Calculated properties

[PBEsol] HfNbCN (I41md): mean atomic volume = 11.3 Å^3/atom
[PBE] WMo2 (I4/mmm): mean atomic volume = 15.9 Å^3/atom
[PBE] NbP (niobium phosphide) (I41md): mean atomic volume = 16.1 Å^3/atom
[r²SCAN] TiTaNbAl5 (P4/mmm): mean atomic volume = 16.1 Å^3/atom
[AM05] ZnCNi3 (Pm-3m): mean atomic volume = 10.3 Å^3/atom
[PBEsol] AuPd2In (P-3m1): mean atomic volume = 16.7 Å^3/atom
[PBEsol] GaAlAs2 (R-3m): mean atomic volume = 18.5 Å^3/atom
[PET-OMAD-S (machine-learned potential)] MoTaCN (P4/mmm): mean atomic volume = 10.4 Å^3/atom
[PBEsol] Ta3HfC4 (Pm-3m): mean atomic volume = 11.2 Å^3/atom
[PBEsol] KYO2 (R-3m): mean atomic volume = 15.7 Å^3/atom
[PET-MAD-S 1.6+D3(BJ) (machine-learned potential)] B2NP (Amm2): mean atomic volume = 10.5 Å^3/atom
[SevenNet-0 (machine-learned potential)] NiAs-type SnCu, -2% strain applied along the [0001] axis: mean atomic volume = 19.2 Å^3/atom [experiment: unstrained SnCu (P63/mmc): volume 19.33 Å³/atom (diffraction)]
[PET-MAD-S 1.6 (machine-learned potential)] KZnSb (P-6m2): mean atomic volume = 31.3 Å^3/atom [experiment: KZnSb (P63/mmc): volume 31.24 Å³/atom (diffraction)]
[PBE] MgCNi3 (Pm-3m), at 6 GPa: mean atomic volume = 10.8 Å^3/atom
[revPBE+D3(BJ)] hexagonal close-packed lithium, -1.5% strain applied along the [0001] axis: mean atomic volume = 17.0 Å^3/atom [experiment: unstrained Li (P63/mmc): volume 21.34 Å³/atom (78 K, diffraction)]
[PBEsol] wurtzite GaP (P63mc): mean atomic volume = 20.1 Å^3/atom [experiment: GaP (F-43m): volume 20.24 Å³/atom (diffraction)]
[PBE] TaWMo (I4mm): mean atomic volume = 16.5 Å^3/atom
[r²SCAN+D4] Be (beryllium) (P63/mmc): mean atomic volume = 7.9 Å^3/atom [experiment: volume 8.11 Å³/atom (diffraction)]
[PBE] delta-AuSn: mean atomic volume = 23.8 Å^3/atom [experiment: volume 22.35 Å³/atom (diffraction)]
[PBEsol] ordered NaI0.25Cl0.75 (Pm-3m): mean atomic volume = 25.3 Å^3/atom
[PBEsol] ordered In0.5Al0.5P (P-4m2), +0.8% (100) biaxial strain: mean atomic volume = 23.0 Å^3/atom
[r²SCAN] Rb (Im-3m), -1.6% biaxial strain in the (001) plane (remark: doubtful: the k-mesh, or the interpolation on it, may be too coarse): mean atomic volume = 95.5 Å^3/atom [experiment: unstrained Rb (Im-3m): volume 88.37 Å³/atom (77 K, diffraction)]
[r²SCAN] Nb2HfCN2 (I4/mmm): mean atomic volume = 11.3 Å^3/atom
[PBE] ε-zirconium dihydride, at 4 GPa: mean atomic volume = 8.9 Å^3/atom [experiment: ZrH2 (I4/mmm) at ambient pressure: volume 9.09 Å³/atom (diffraction)]
[PBEsol] ordered RbI0.75Cl0.25 (Pm-3m): mean atomic volume = 45.9 Å^3/atom
[vdW-DF-cx] CdI2 (cadmium iodide) (R-3m): mean atomic volume = 35.5 Å^3/atom [experiment: CdI2 (P3m1): volume 35.47 Å³/atom (diffraction)]
[PBEsol] AlGaF6 (R-3): mean atomic volume = 11.3 Å^3/atom
[r²SCAN] MgCN2 (magnesium cyanamide) (R-3m): mean atomic volume = 10.8 Å^3/atom
[PBEsol] rock-salt silver chloride: mean atomic volume = 20.2 Å^3/atom [experiment: volume 21.33 Å³/atom (diffraction)]
[PBEsol] CuS2 (copper disulfide) (Pa-3): mean atomic volume = 15.5 Å^3/atom [experiment: volume 16.17 Å³/atom (diffraction)]
[WC] RbScS2 (R-3m): mean atomic volume = 23.5 Å^3/atom [experiment: volume 23.98 Å³/atom (293 K, diffraction)]
[PBEsol] HfSiSe (hafnium silicon selenide) (P4/nmm): mean atomic volume = 17.6 Å^3/atom [experiment: volume 18.27 Å³/atom (diffraction)]